Computed values

ZrW2MoC4 (zirconium tungsten molybdenum carbide) [C2/m] by MACE-MPA-0 (machine-learned potential) → formation enthalpy -0.15 eV/atom
Ag3AuCd2O8 (silver gold cadmium oxide) [P-1] by GGA-PBEsol (remark: doubtful: two programs disagree under PBEsol) → formation enthalpy -0.41 eV/atom
AuAg5Sn6 intermetallic [P-3m1] by GGA-PBEsol → formation enthalpy -0.06 eV/atom
Fe3CoPt2Ni2 intermetallic [Pmmm] by GGA-PBEsol → formation enthalpy -0.13 eV/atom
FeV2InN (iron vanadium indium nitride) [P4/mmm] by PET-OMat-S (machine-learned potential) → formation enthalpy -0.37 eV/atom
Ga4NP2Sb [Pm] by optPBE-vdW (remark: doubtful: it includes the strain energy of another functional's geometry) → formation enthalpy -0.11 eV/atom
Mg6S3SeTe2 [Cm] by PET-OMat-S (machine-learned potential) → formation enthalpy -1.17 eV/atom
Cd3Hg2SeTe4 [R3m] by HSE06 hybrid DFT → formation enthalpy -0.48 eV/atom
UPd4Sn intermetallic [F-43m] by MACE-MPA-0 (machine-learned potential) → formation enthalpy -0.39 eV/atom
LiCu2TaSeS3 [Ima2] by AM05 (remark: doubtful: it includes the strain energy of another functional's geometry) → formation enthalpy -0.75 eV/atom
LaPtSn2Si (lanthanum platinum tin silicide) [I4mm] by AM05 → formation enthalpy -0.74 eV/atom
HfZrIrCo intermetallic [F-43m] by MACE-MPA-0 (machine-learned potential) (remark: not the ground state) → formation enthalpy -0.62 eV/atom
TaTiCo6 intermetallic [Pmm2] by r2SCAN meta-GGA (remark: doubtful) → formation enthalpy -0.12 eV/atom
Ca2PbCl6 (calcium lead chloride) [P-31m], P-31m order with 33% unlike pairs by DFT-LDA (remark: doubtful: it includes the strain energy of another functional's geometry) → formation enthalpy -2.14 eV/atom
SiS2 (silicon disulfide) [I4/mcm] by DFT-LDA → formation enthalpy -0.72 eV/atom [lab value: SiS2 (Ibam): formation enthalpy = -250 kJ/mol, or -0.88 eV/atom (298 K, thermochemical tables)]
ZrSnS2Se2 [C2/m] by rVV10 → formation enthalpy -0.87 eV/atom